Computed values

GeO2 in P3121, at 6 GPa by DFT (LDA) -> density 5.091 g/cm³ [experiment: GeO2 (phase not stated) at ambient pressure: density = 4.228 g/cm³ (298 K)]
hexagonal SnTi2 in P63/mmc, No. 194, +1% (0001) biaxial strain by PET-OMat-S (machine-learned potential) -> volume 18.7 Å³/atom [experiment: unstrained SnTi2 (P63/mmc): volume = 17.81 Å³/atom (diffraction)]
trigonal NbMoSeTe3 in P3m1, No. 156, fixed MoVSeTe3 cell by DFT (r2SCAN) -> theoretical band gap 0.00 eV
rhombohedral In3ScO6 in R3, No. 146, +3% (0001) biaxial strain by rVV10 -> theoretical band gap 1.79 eV